At the HSE06 level, Ba3 Cu2 K2 S10 Sb2 (C2/m) shows a computed band gap of 2.25 eV.
According to HSE06, KMnCl3 (Pm-3m) has a computed band gap of 5.44 eV.
At the HSE06 level, Pr1 Rb3 Sm2 Te6 (C2/m) (remark: 4f levels left out) shows a computed band gap of 1.91 eV.
At the HSE06 level, MnBPO (Pmc21) shows a computed band gap of 0.51 eV.
According to GW (G0W0@r2SCAN), BaZnOS (barium zinc oxysulfide) (Cmcm) has a computed band gap of 3.98 eV. When it is measured, the band gap is 3.9 eV (powder, diffuse reflectance).
At the HSE06 level, Bi1 Cd1 Cl6 K1 (P3̄1c) shows a computed band gap of 5.01 eV.
At the HSE06 level, Ba2TiSeS3 (Immm) shows a computed band gap of 0.40 eV.
According to HSE06, Cr6 Pd1 S8 (R3̄) has a computed band gap of 0.55 eV.
According to HSE06, Ga1 Na1 S3 (P2₁) has a computed band gap of 2.95 eV.
According to HSE06, Cs3Pm2DySe6 (C2/m) (remark: 4f levels left out) has a computed band gap of 2.56 eV.
According to r2SCAN+rVV10, C25H35NO4 (P1) has a computed band gap of 3.69 eV.
According to HSE06, TmOCl (R-3m) (remark: 4f levels left out) has a computed band gap of 6.00 eV.
At the HSE06 level, Mg2 O18 Ru7 (P1̄) shows a computed band gap of 0.96 eV.
At the HSE06 level, As1 Mn1 O1 Sc1 (P4/nmm) shows a computed band gap of 0.96 eV.
At the HSE06 level, Ag1 Ba1 F4 (Cmcm) shows a computed band gap of 0.00 eV.
According to HSE06, CH₃CoNa₃O₇P₂ (P2₁/m) has a computed band gap of 4.70 eV.
At the r2SCAN+U level, Mg1 Mo1 Na2 O4 (P2/m) shows a computed band gap of 1.21 eV.
At the HSE06 level, NiMnP2O7 (C2) shows a computed band gap of 4.78 eV.
According to r²SCAN, La5 Si3 (P6₃/mcm) has a computed band gap of 0.00 eV. Experimentally, La5 Si3 (I4/mcm) has a band gap of 0 eV (a metal, no gap).
At the HSE06 level, Cs2 Cu2 Pa1 S4 (C2/m) shows a computed band gap of 1.41 eV.
At the r2SCAN+rVV10 level, SrCaAg2Sb2 (P-3m1) shows a computed band gap of 0.05 eV.
According to HSE06, Li₂ZrF₆ (lithium hexafluorozirconate) (C2/c) has a computed band gap of 7.96 eV.
At the HSE06 level, Ag2 F8 In1 La1 (P2/m) shows a computed band gap of 3.69 eV.
According to HSE06, Cl5 Cs2 S1 W1 (I4mm) has a computed band gap of 2.04 eV.